Computed values

compound, space group, case, functional, atomic volume [Å³/atom], measured
ZnPd₂Ni, "I4/mmm, #139", -, DFT (r2SCAN), 13.4, -
AuSr₂BrF₂, "P4mm, #99", -, DFT-PBE, 22.6, -
Pt₂YbSb, "P6₃/mmc, #194", -, DFT-PBE, 20.7, -
NaReO4, Pnma, -, hybrid DFT (HSE06), 17.7, -
Be₂CaSi₂, "I4/mmm, #139", no spin, DFT-PBE, 15.1, -
NpAcO₄, "C2/c, #15", -, DFT (r2SCAN), 15.7, -
Mn₄Cu₃LaO₁₂, "P1, #1", -, DFT (r2SCAN), 10.8, -
FeLi₂O₃, "C2/m, #12", -, DFT (r2SCAN), 8.4, -
TcBa₂O₄, "I4/mmm, #139", -, hybrid DFT (HSE06), 15.4, -
Nb₂NS, "P6₃/mmc, #194", -, r2SCAN+rVV10, 13.6, -
CsIBr, "I4/mmm, #139", -, DFT (r2SCAN), 50.1, -
TiMgN₂, "Fd3̄m, #227", -, DFT (r2SCAN), 9.8, -
CdBa₂S₃, "Pnma, #62", -, r2SCANh, 28.3, volume 27.77 Å³/atom (diffraction)
W₂Rb₃I₉, "R3m, #160", -, r2SCAN+rVV10, 38.7, -
Bi₄Pb₂Sb₂Te₁₁, "R3̄m, #166", -, DFT (r2SCAN), 35.5, -
Ga₂Co₂Se₂S₃, "C2, #5", -, DFT (r2SCAN), 21.3, -